## RbBiGeS4 (space group P2_1/c, #14)
PBEsol results
lattice constant a: 6.560 angstrom
lattice constant b: 6.737 angstrom
unit-cell parameter c: 17.858 angstrom
∠(a, c): 107.80 °

## Fe4O5 (iron oxide) (space group Cmcm, #63)
LDA results
remark: in its own antiferromagnetic order
magnetic moment: 0.00 Bohr magnetons per atom

## kagome Fe3Sn2 (space group R-3m)
r2SCAN results
cohesive energy: 4.03 eV/atom

## LiBa4Ta3O12 (lithium barium tantalum oxide) (space group P6_3mc, #186)
HSE06+D3 results
electronic part of the relative permittivity (ε_el): 4.16

## delafossite LaCuO2 (space group R-3m)
PBEsol results
remark: the highest of several in any direction
longitudinal-optical (LO) phonon frequency at the Brillouin zone center: 695 cm⁻¹

## Heusler Ni2TiAl
B3LYP results
magnetic moment: 0.15 Bohr magnetons per atom

## BaCoF4 (barium cobalt fluoride) (space group Cmc2_1, #36)
PBE0 results
computed smallest direct gap: 5.97 eV

## intermetallic TiBe12 (space group I4/mmm, #139)
PBEsol, Reuss's bound at 300 K, on the crystal relaxed again in that results
B_0: 121 GPa
experiment: bulk modulus = 136 GPa (ceramic, ultrasonic velocity)

## GaBr3 (space group P21/c)
vdW-DF3-opt2 results
lattice constant a: 8.814 angstrom
lattice constant b: 5.492 angstrom
unit-cell parameter c: 10.849 angstrom
∠(a, c): 107.62 °

## CrF2 (chromium fluoride) (space group P2_1/c, #14)
AM05 results
lattice constant a: 3.626 angstrom
lattice constant b: 4.672 angstrom
unit-cell parameter c: 5.470 angstrom
∠(a, c): 119.68 °
experiment: a = 3.505 Å (diffraction cell quoted from ICSD 31827, on the paper's own axes)

## Ag6Mo10O33 (silver molybdenum oxide) (space group P-1, #2)
r2SCANh results
electronic part of the relative permittivity (ε_el): 4.52

## RbCuZrS3 (space group Cmcm)
HSEsol results
volume per atom: 22.0 Å^3/atom

## Bi6Cu3S10I (space group Pnma)
B3LYP results
remark: it relaxed far from the starting structure
computed smallest direct gap: 1.62 eV

## A15 Zr3Au
r2SCAN+D4 results
lattice constant a: 5.498 angstrom
experiment: a = 5.486 Å (diffraction)

## Magnéli phase V5O9 (space group P-1)
LDA results
magnetic moment: 0.11 Bohr magnetons per atom

## AsSeI (space group P21/c)
MS2 results
computed smallest direct gap: 1.84 eV

## rock salt CrN
PBE results
volume per atom: 8.8 Å^3/atom
experiment: volume = 8.92 Å³/atom (diffraction)

## Er2CdS4 spinel, using the r²SCAN-relaxed structure
mBJ results
remark: 4f levels left out
computed smallest direct gap: 2.39 eV
experiment: optical gap = 1.8 eV (spinel, approximate, optical absorption)

## hexagonal MgB2
rev-vdW-DF2 results
longitudinal elastic wave velocity: 10.8 km s⁻¹
transverse sound velocity: 6.71 km s⁻¹
θ_D: 1012 K
experiment: Debye temperature = 750 K (calorimetric, from zero-field background analysis, specific heat)

## alunite (KAl3(SO4)2(OH)6)
PBE0, Reuss's bound, as under hydrostatic pressure results
B_0: 47 GPa

## cubic perovskite SrGeO3
rev-vdW-DF2 results
B_0: 171 GPa
experiment: bulk modulus = 203 GPa (powder, synchrotron X-ray diffraction at 22-55 GPa)

## rock-salt LaS (space group Fm-3m)
LAK results
remark: the same as its TO mode, since it is a metal in this method
longitudinal-optical (LO) phonon frequency at the Brillouin zone center: 242 cm⁻¹

## Rb2CuCl4 (rubidium copper chloride) (space group Cmce, #64)
vdW-DF3-opt2, Reuss's bound, as under hydrostatic pressure results
B_0: 17 GPa

## CuF (copper fluoride) (space group F-43m, #216)
PBEsol results
magnetic moment: 0.00 Bohr magnetons per atom